Q: What does DFT-r2SCAN give for hexagonal La2PtSi3 (P6/mmm)?
A: The magnetization M is 0.00 μ_B/atom.

Q: What does DFT-r2SCAN give for monoclinic Cu2SiSe3 (Cc)?
A: The magnetization M is 0.00 μ_B/atom.

Task: estimate the DFT-r2SCAN result for Zn2OSe (I-42d).
Answer: magnetization M 0.00 μ_B/atom

Q: What does r2SCAN+rVV10 give for CaLaFeSnO6 (Pc)?
A: The magnetization M is 0.00 μ_B/atom.

Q: What does r2SCAN+U give for MnSn(PO4)2 (C2/m)?
A: The magnetization M is 0.00 μ_B/atom.

Q: What does r2SCAN+rVV10 give for rhombohedral ZnInAsTe (R3m)?
A: The magnetization M is 0.00 μ_B/atom.

Task: estimate the DFT-r2SCAN result for gamma-ZrNiH3.
Answer: magnetization M 0.00 μ_B/atom

Q: What does r2SCAN+rVV10 give for cubic Rb2TcCl6 (Fm-3m)?
A: The magnetization M is 0.00 μ_B/atom.

Q: What does DFT-r2SCAN give for hexagonal Y2CSe (P6_3/mmc)?
A: The magnetization M is 0.00 μ_B/atom.

Q: What does DFT-r2SCAN give for Mg2CoCr3S8 (R-3m)?
A: The magnetization M is 0.00 μ_B/atom.

Q: What does r2SCAN+U give for Sr2Fe2O5 (Fmmm)?
A: The magnetization M is 0.00 μ_B/atom.

Q: What does DFT-r2SCAN give for FeB-type HfSi?
A: The magnetization M is 0.00 μ_B/atom.

Q: What does DFT-PBEsol give for orthorhombic VNiAs (Pnma)?
A: The magnetization M is 0.00 μ_B/atom.

Measurements on VFeCoGe (alloy, Im-3m) find a saturation moment per atom of 0.4481 μB (100 K, magnetization isotherm to 3 T).
Task: estimate the DFT-r2SCAN result for VFeCoGe (F-43m).
Answer: magnetization M 0.50 μ_B/atom

Task: estimate the DFT-r2SCAN result for rhombohedral ordered MgSe0.5S0.5 (R-3m).
Answer: magnetization M 0.00 μ_B/atom

Q: What does DFT-r2SCAN give for MoAlB MAB phase?
A: The magnetization M is 0.00 μ_B/atom.